GaAlB2O6 (R-3) was studied in PBE, where its magnetization M equals 0.0 Bohr magnetons per atom.

Ni2Ti2GeSi (Pmc2_1) was studied in HISS, where its theoretical E_g (HISS) equals 0.00 eV.

FeAgOBr2 (Pca2_1) was studied in r2SCAN+U+rVV10, where its magnetization M equals 0.0 Bohr magnetons per atom.

VCr2Se4 (C2/m) was studied in r2SCAN, where its average volume per atom equals 20 Å3/atom.

Within HSE06, beta-BiAgSe2 is found to have a theoretical VBM–CBM gap of 0.7 eV. As measured, BiAgSe2 (P-3m1) has a band gap of 0.6 eV (at an unstated temperature).

Within r2SCAN+U, RaLaCoMnO6 (P-1) is found to have a density of 7.60 g/cm3 and an energy relative to competing phases of 37 meV per atom.

Al3CuOs (P3m1) was studied in r2SCAN, where its average volume per atom equals 15 Å3/atom.

ThSbS (P4/nmm) was studied in r2SCAN, where its density equals 8.47 g/cm3, its energy relative to competing phases equals 86 meV per atom, its atomisation energy per atom equals 5.35 eV per atom and its N(E_F) equals 0.39 per eV per atom.

Within r2SCAN, PdF3 (R-3c) is found to have an average volume per atom of 13 Å3/atom. As measured, it has a volume of 12.78 Å³/atom (diffraction).

NaSbSe2 (C2/c) was studied in r2SCAN+rVV10, where its average volume per atom equals 26 Å3/atom.

Within r2SCAN+U, VClF (I41md) is found to have a maximum local magnetic moment of 2.28 μB, a magnetisation μ_0M of 0.00 T and an energetic preference for ferromagnetism over the lowest-lying alternative ordering of -28 meV per magnetic atom.

MnNaCl3 (Pnma) was studied in r2SCAN, where its formation enthalpy equals -1.8 eV per atom. In experiments on MnNaCl3 (R-3), the formation enthalpy is -214.5 kcal/mol (298 K, solution calorimetry).

H3OLuF4 (Cc) was studied in PBE, where its theoretical VBM–CBM gap equals 6.8 eV.

HfCeO4 (P-4m2) was studied in HSE06, where its theoretical lowest direct bandgap equals 3.77 eV.

monoclinic double perovskite NbScSr2O6 was studied in derived from the RPA on formation and cohesion (on PBEsol's orbitals), where its ΔE_f per O atom (RPA) equals -5.59 eV.

NaIO3 (R3c) was studied in r2SCAN with spin-orbit coupling, where its r²SCAN conduction-band-edge Rashba constant equals 0.57 eV Å and its valley splitting at the valence band maximum (r2SCAN) equals 0.000 meV.